Calculations on AgAl5AuCu3 (Cm, monoclinic) with GGA-PBE yield an E_f of -0.19 eV/atom.
With PET-OMAD-S (machine-learned potential), we obtain for silver indium telluride (R3m, rhombohedral) an E_f of -0.16 eV/atom. Experiment gives AgInTe2 (I-42d) a formation enthalpy of -115.1 kJ/mol (powder, 298 K, solid-state EMF at 420-489 K).
Calculations on C2MoTa (P-6m2, hexagonal) with r2SCAN meta-GGA yield a volume per atom of 10.9 A^3/atom.
With GGA-PBEsol, we obtain for a neutral gallium vacancy (VGa) in GaInP2 (P3m1, trigonal) (36-atom supercell) (remark: doubtful) a total spin magnetic moment of the cell of 0.173 μ_B and a maximum local spin moment of 0.019 μ_B.
Calculations on AsNa3S2Se2 (P21, monoclinic) with revTPSS yield a computed Eg of 0.99 eV.
With GGA-PBE, we obtain for the (100) surface of WRuO4 (Cmmm) (13.5 Å film) an electronic DOS in a window of about ±0.2 eV centered on the Fermi energy of 0.566 states/eV per atom.
With PBE0@PBE, we obtain for the (010) surface of Ge5Si (Imm2) (18.2 Å film, hydrogen-capped) an electron affinity of 3.07 eV.
With r2SCAN meta-GGA, we obtain for CsIKNO8 (I-4m2, tetragonal) a computed Eg of 0.00 eV.
With r2SCAN meta-GGA, we obtain for a neutral nitrogen vacancy (VN) (site 2 of 2) in β-silicon nitride (P63/m, hexagonal) (N-rich environment, 28 atoms per supercell) a defect formation enthalpy ΔHf of 6.09 eV.
With GGA-PBEsol, we obtain for HfTi2N3 (R32) an E_f of -1.58 eV/atom.
With optB88-vdW, we obtain for a (110)-oriented MoNTi surface (I41md, tetragonal) (4.4 Å slab) an electronic DOS in a window of about ±0.2 eV centered on the Fermi energy of 0.975 states/eV per atom.
With vdW-DF-cx, we obtain for a film, in (10-10) orientation, of gallium nitride (ca. 11 Å thick, outermost gallium exchanged for indium) a computed minimum vertical band gap of 0.427 eV.
With HSE06 hybrid DFT, we obtain for CrCsS2 (R-3m, rhombohedral) a net magnetization of 0.75 μB/atom.
With GGA-PBE, we obtain for a (10-10)-oriented N2VW surface (P-3m1, trigonal) (9.7 Å slab) an electronic DOS in a window of about ±0.2 eV centered on the Fermi energy of 0.494 states/eV per atom.
Calculations on BaSr3Zr2O8 (Amm2) with GGA-PBEsol (remark: doubtful) yield a harmonic mean of the directional hole effective masses of 1.744 mₑ.
With DFT-LDA, we obtain for a freestanding sheet of HfS2Se2Ti (-1.6% in-plane biaxial strain) a work function φ of 5.63 eV.
Calculations on the (100) surface of BaCdSbF (P4/nmm) (4.6 Å film) with GGA-PBE yield a specific surface energy of 0.43 J/m^2.
With DFT-LDA, we obtain for a (11-20)-oriented AlGa4N3P2 surface (R3m, rhombohedral) (3.4 Å slab) (remark: doubtful: it includes the strain energy of another functional's geometry) a specific surface energy of 0.64 J/m^2.
Calculations on neutral antimony on the phosphorus site (SbP) (site 2 of 2) in Ga3P2Sb (P3m1, trigonal) (24-atom supercell) with GGA-PBE yield an electronic DOS in a window of about ±0.4 eV centered on the Fermi energy of 0.052 states/eV per atom.
With GGA-PBE, we obtain for a (010)-oriented tantalum pentoxide surface (Pmmn, orthorhombic) (6.6 Å slab) an average nearest-neighbor distance ⟨dNN⟩ of 1.940 Å, a slab thickness d between the centres of the outermost atoms of 4.561 Å and a separation of the closest pair of atoms of 1.892 Å.
Calculations on a (100) film of HfTiGeSi3 (about 9 Å thick (on the ordered crystal's own axes), with Sn for the outermost Ge) with GGA-PBEsol yield a work function φ of 4.11 eV.
Calculations on a substitutional silver impurity at the magnesium site (AgMg) in Mg2Sb2Sr (P-3m1, trigonal) (1/12 substitution) with r2SCAN meta-GGA yield a computed largest Eg near the Fermi energy of 1.223 eV and a computed occupied-unoccupied gap of 0.000 eV.
With LAK, we obtain for a sheet of MgSnI4Br2 an ionization energy of 6.89 eV.
With PET-OMat-S+D3(BJ) (machine-learned potential), we obtain for a (11-20)-oriented BrCl4K5 surface (R-3m, rhombohedral) (9.1 Å slab) a specific surface energy of 0.35 J/m^2.
Calculations on a sheet of CaAsTe3 (R-3) (3 layers) with HSE06@PBE yield an electron affinity of 4.63 eV.
With rev-vdW-DF2, we obtain for a (11-20)-oriented HfSe4Zr surface (R-3m, rhombohedral) (9.9 Å slab) a work function φ of 5.08 eV.
Calculations on a neutral germanium vacancy (VGe) in GeSi11 (P3m1, trigonal) (48-atom supercell) with GGA-PBE (remark: doubtful) yield a total spin magnetic moment of the cell of 0.223 μ_B and a maximum local spin moment of 0.043 μ_B.
With DFT-LDA, we obtain for a (010)-oriented B2CoNi surface (Pmc21, orthorhombic) (11.7 Å slab) a work function φ of 5.25 eV.
Calculations on titanium monosulfide (P-6m2, hexagonal) with WC (remark: doubtful) yield an electronic DOS in a window of about ±0.2 eV centered on the Fermi energy of 0.191 states/eV per atom.
With rVV10, we obtain for a (001)-oriented thorium dodecaboride surface (Fm-3m, cubic) (3.8 Å slab) a computed Eg of 0.00 eV.
With GGA-PBEsol, we obtain for a neutral bromine vacancy (VBr) in B1 silver bromide (Ag-rich environment, 32 atoms per supercell) a defect formation enthalpy ΔHf of 0.70 eV.
Calculations on a (010)-oriented PbS2Sn surface (Amm2, orthorhombic) (10.3 Å slab) with rev-vdW-DF2 (remark: doubtful: it includes the strain energy of another functional's geometry) yield a specific surface energy of 0.51 J/m^2.